First-principles data

zinc-blende GaSb was studied in GGA-PBEsol, where its Hill shear modulus equals 30.70 GPa, its aggregate Young's modulus Y (VRH) equals 76.94 GPa, its c11 equals 80.88 GPa, its c12 equals 37.45 GPa, its c44 equals 38.72 GPa and its VRH Poisson's ratio equals 0.253. In experiments on it, the shear modulus is 35.4 GPa (zincblende, isotropic polycrystal average), the Young's modulus is 85 GPa (polycrystal, 298 K), the C11 is 88.42 GPa (zincblende, 298 K), the C12 is 40.33 GPa (298 K, ultrasonic wave velocities), the C44 is 43.3 GPa (cubic, 298 K) and the Poisson's ratio is 0.3 (sphalerite). Within Stillinger-Weber (force field), Zn4SSeTe2 (P3m1) is found to have a Hill shear modulus of 34.13 GPa, an aggregate Young's modulus Y (VRH) of 90.41 GPa, a c11 of 153.0 GPa, a c12 of 75.24 GPa, a c13 of 53.08 GPa and a c33 of 117.1 GPa. Within GFN1-xTB (tight binding), Si4Sn3Ge (Fmm2) is found to have a Hill shear modulus of 27.11 GPa, an aggregate Young's modulus Y (VRH) of 72.47 GPa, a highest Γ-point phonon frequency of the simulation cell of 464.0 cm⁻¹ and a formation energy referenced to the Pmma phases of SiGe and SiSn of -102.9 meV atom⁻¹. Within MACE-MPA-0 (machine-learned potential), Fe4NiPd3B8 (Cm) is found to have a Hill shear modulus of 64.32 GPa, an aggregate Young's modulus Y (VRH) of 173.6 GPa, a highest Γ-point phonon frequency of the simulation cell of 641.0 cm⁻¹ and a formation energy referenced to the Pmn21 phases of FeNiB2 and FePdB2 of 16.27 meV atom⁻¹. NTa2 (P-31m, #162) was studied in PET-MAD-S 1.6 (machine-learned potential), where its Hill shear modulus equals 113.7 GPa, its aggregate Young's modulus Y (VRH) equals 294.7 GPa, its c11 equals 370.4 GPa, its c12 equals 142.0 GPa, its c13 equals 198.1 GPa and its c33 equals 348.9 GPa. In the lab, NTa2 (P63/mmc) shows a Young's modulus of 350 GPa (as-sputtered, less dense than annealed film, on sapphire, nanoindentation). Within PET-OMat-S (machine-learned potential), ZrNb3Si2C6 (P3m1) is found to have a Hill shear modulus of 51.95 GPa, an aggregate Young's modulus Y (VRH) of 141.9 GPa, a c11 of 272.0 GPa, a c12 of 114.9 GPa, a c13 of 117.4 GPa and a c33 of 348.7 GPa. Within GGA-PBEsol, cubic inverse perovskite Ca3GeO (remark: doubtful) is found to have a Hill shear modulus of 51.80 GPa, an aggregate Young's modulus Y (VRH) of 122.1 GPa, a c11 of 131.4 GPa, a c12 of 29.29 GPa, a c44 of 52.31 GPa and a VRH Poisson's ratio of 0.179. L10 PdPt (P4/mmm) was studied in r2SCAN meta-GGA, where its Hill shear modulus equals 58.84 GPa, its aggregate Young's modulus Y (VRH) equals 162.8 GPa, its VRH Poisson's ratio equals 0.383, its longitudinal wave velocity of the polycrystalline aggregate equals 4.327 km/s, its transverse elastic wave velocity in the polycrystal equals 1.883 km/s and its Debye temperature derived from elastic moduli equals 256.3 K. CdHgSTe (Cm, #8) was studied in Stillinger-Weber (force field), where its Hill shear modulus equals 20.70 GPa, its aggregate Young's modulus Y (VRH) equals 54.71 GPa, its VRH Poisson's ratio equals 0.322, its longitudinal wave velocity of the polycrystalline aggregate equals 3.417 km/s, its transverse elastic wave velocity in the polycrystal equals 1.753 km/s and its Debye temperature derived from elastic moduli equals 190.0 K. W2MoGeSi5 (Cm) was studied in PET-OMAD-S (machine-learned potential), where its Hill shear modulus equals 160.9 GPa, its aggregate Young's modulus Y (VRH) equals 383.2 GPa, its VRH Poisson's ratio equals 0.191, its longitudinal wave velocity of the polycrystalline aggregate equals 6.771 km/s, its transverse elastic wave velocity in the polycrystal equals 4.187 km/s and its Debye temperature derived from elastic moduli equals 575.9 K. Within PET-OMat-S (machine-learned potential), Ni2Al3In3 (P2/m) is found to have a Hill shear modulus of 20.16 GPa, an aggregate Young's modulus Y (VRH) of 54.75 GPa and a highest Γ-point phonon frequency of the simulation cell of 258.7 cm⁻¹. InN3ScY (I4mm, #107) was studied in PET-MAD-S 1.6+D3(BJ) (machine-learned potential), where its Hill shear modulus equals 116.6 GPa, its aggregate Young's modulus Y (VRH) equals 287.3 GPa, its c11 equals 349.1 GPa, its c12 equals 75.90 GPa, its c13 equals 116.9 GPa and its c33 equals 290.4 GPa. coloradoite (HgTe) was studied in PET-MAD-S 1.6 (machine-learned potential), where its Hill shear modulus equals 8.85 GPa, its aggregate Young's modulus Y (VRH) equals 24.62 GPa, its c11 equals 43.15 GPa, its c12 equals 35.26 GPa, its c44 equals 15.06 GPa and its VRH Poisson's ratio equals 0.392. Experiment gives it a shear modulus of 14.7 GPa, a Young's modulus of 39.4 GPa (290 K, Hill average from single-crystal stiffnesses), a C11 of 53.61 GPa (single crystal, 298 K), a C12 of 38.1 GPa (zincblende, 290 K), a C44 of 22.2 GPa and a Poisson's ratio of 0.35 (290 K, Hill average from single-crystal stiffnesses). Al2CoCu (Pmc2_1, #26) was studied in SevenNet-0 (machine-learned potential), where its Hill shear modulus equals 37.79 GPa and its aggregate Young's modulus Y (VRH) equals 103.3 GPa. Within PET-OMat-S (machine-learned potential), Mg2N4SiSn (I-4, #82) is found to have a Hill shear modulus of 75.47 GPa, an aggregate Young's modulus Y (VRH) of 192.1 GPa, a c11 of 216.0 GPa, a c12 of 89.51 GPa, a c13 of 118.9 GPa and a c33 of 178.8 GPa. antiperovskite Ca3OSn (Pm-3m, #221) was studied in GGA-PBEsol (remark: doubtful), where its Hill shear modulus equals 48.32 GPa, its aggregate Young's modulus Y (VRH) equals 114.3 GPa, its c11 equals 114.8 GPa, its c12 equals 32.77 GPa, its c44 equals 53.92 GPa and its VRH Poisson's ratio equals 0.183. Within PET-OMat-S (machine-learned potential), Ni7RuSi4 (C2/m, #12) is found to have a Hill shear modulus of 73.00 GPa, an aggregate Young's modulus Y (VRH) of 195.9 GPa, a VRH Poisson's ratio of 0.342, a longitudinal wave velocity of the polycrystalline aggregate of 6.299 km/s, a transverse elastic wave velocity in the polycrystal of 3.089 km/s and a Debye temperature derived from elastic moduli of 460.4 K. Within MACE-MPA-0 (machine-learned potential), Ge2IrNi (Pmn2_1, #31) is found to have a Hill shear modulus of 61.15 GPa and an aggregate Young's modulus Y (VRH) of 161.5 GPa. Within SevenNet-0 (machine-learned potential), MgCd3SnSiO8 (R3m) is found to have a Hill shear modulus of 34.03 GPa, an aggregate Young's modulus Y (VRH) of 93.81 GPa, a highest Γ-point phonon frequency of the simulation cell of 739.4 cm⁻¹ and a formation energy referenced to the F-43m phases of Mg4SnSiO8 and Cd4SnSiO8 of 21.23 meV atom⁻¹. Cu5Ni2 (R-3m, #166) was studied in EAM (force field), where its Hill shear modulus equals 58.50 GPa, its aggregate Young's modulus Y (VRH) equals 155.1 GPa, its c11 equals 247.4 GPa, its c12 equals 106.8 GPa, its c13 equals 85.82 GPa and its c33 equals 281.0 GPa. Within r²SCAN+D3(BJ), Ga2N3Sc (Cm, #8) is found to have a Hill shear modulus of 73.53 GPa, an aggregate Young's modulus Y (VRH) of 193.6 GPa, a highest Γ-point phonon frequency of the simulation cell of 724.4 cm⁻¹, a VRH Poisson's ratio of 0.317, a longitudinal wave velocity of the polycrystalline aggregate of 7.316 km/s and a transverse elastic wave velocity in the polycrystal of 3.790 km/s. AlGaIn2P4 (Cm, #8) was studied in GGA-PBE, where its Hill shear modulus equals 38.91 GPa, its aggregate Young's modulus Y (VRH) equals 98.22 GPa, its formation energy referenced to the Cm phases of InGaP2 and InAlP2 equals 0.733 meV atom⁻¹, its VRH Poisson's ratio equals 0.262, its calculated Vickers hardness (empirical relation) equals 5.875 GPa and its longitudinal wave velocity of the polycrystalline aggregate equals 5.507 km/s. Within PET-MAD-S 1.6 (machine-learned potential), AlIn2Ga3P6 (Cm) is found to have a Hill shear modulus of 40.74 GPa, an aggregate Young's modulus Y (VRH) of 102.7 GPa, a highest Γ-point phonon frequency of the simulation cell of 473.3 cm⁻¹, a formation energy referenced to the Cm phases of InGaP2 and AlGaP2 of -1.437 meV atom⁻¹, a VRH Poisson's ratio of 0.261 and a calculated Vickers hardness (empirical relation) of 6.151 GPa. Co6Fe2Ni6PdPt (I4mm, #107) was studied in EAM (force field), where its Hill shear modulus equals 61.01 GPa, its aggregate Young's modulus Y (VRH) equals 164.0 GPa, its highest Γ-point phonon frequency of the simulation cell equals 303.8 cm⁻¹ and its formation energy referenced to the P4mm phases of FeCo3PtNi3 and FeCo3PdNi3 equals 3.108 meV atom⁻¹. Within PET-OMat-S (machine-learned potential), NP3Y4 (Pm-3m, #221) is found to have a Hill shear modulus of 60.83 GPa, an aggregate Young's modulus Y (VRH) of 149.0 GPa, a highest Γ-point phonon frequency of the simulation cell of 309.5 cm⁻¹, a VRH Poisson's ratio of 0.225, a longitudinal wave velocity of the polycrystalline aggregate of 6.122 km/s and a transverse elastic wave velocity in the polycrystal of 3.648 km/s. Within r²SCAN+rVV10, rosiaite-type O6Sb2Sr is found to have a Hill shear modulus of 51.55 GPa, an aggregate Young's modulus Y (VRH) of 133.1 GPa, a c11 of 245.7 GPa, a c12 of 115.5 GPa, a c13 of 57.84 GPa and a c33 of 108.5 GPa. Mg3CdZn4Se8 (P3m1) was studied in PET-MAD-S 1.6 (machine-learned potential), where its Hill shear modulus equals 21.33 GPa, its aggregate Young's modulus Y (VRH) equals 56.39 GPa, its c11 equals 82.28 GPa, its c12 equals 38.84 GPa, its c13 equals 33.76 GPa and its c33 equals 98.73 GPa. ordered W0.5Mo0.5Si2 (P2, #3) was studied in PET-OMat-S (machine-learned potential), where its Hill shear modulus equals 130.8 GPa, its aggregate Young's modulus Y (VRH) equals 323.8 GPa and its VRH Poisson's ratio equals 0.237. La2LuO6Y (P3m1, #156) was studied in GGA-PBEsol, where its Hill shear modulus equals 35.97 GPa, its aggregate Young's modulus Y (VRH) equals 99.06 GPa, its c11 equals 224.6 GPa, its c12 equals 149.2 GPa and its c13 equals 90.17 GPa. Ag6I8LiNa (F-43m, #216) was studied in PET-OMAD-S (machine-learned potential), where its Hill shear modulus equals 4.23 GPa, its aggregate Young's modulus Y (VRH) equals 12.01 GPa, its highest Γ-point phonon frequency of the simulation cell equals 246.8 cm⁻¹ and its formation energy referenced to the P-43m phases of LiAg3I4 and NaAg3I4 equals 3.397 meV atom⁻¹. Within MACE-MPA-0+D3(BJ) (machine-learned potential), In4N12Sc7Y (I4mm, #107) is found to have a Hill shear modulus of 128.2 GPa, an aggregate Young's modulus Y (VRH) of 313.3 GPa, a highest Γ-point phonon frequency of the simulation cell of 600.2 cm⁻¹, a formation energy referenced to the P4/mmm phases of Sc2InN3 and Y2InN3 of 14.19 meV atom⁻¹, a VRH Poisson's ratio of 0.222 and a longitudinal wave velocity of the polycrystalline aggregate of 7.769 km/s. CHf4N (Cmmm, #65) was studied in PET-OMat-S (machine-learned potential), where its Hill shear modulus equals 96.31 GPa, its aggregate Young's modulus Y (VRH) equals 244.9 GPa, its VRH Poisson's ratio equals 0.271, its longitudinal wave velocity of the polycrystalline aggregate equals 4.885 km/s, its transverse elastic wave velocity in the polycrystal equals 2.736 km/s and its Debye temperature derived from elastic moduli equals 360.4 K.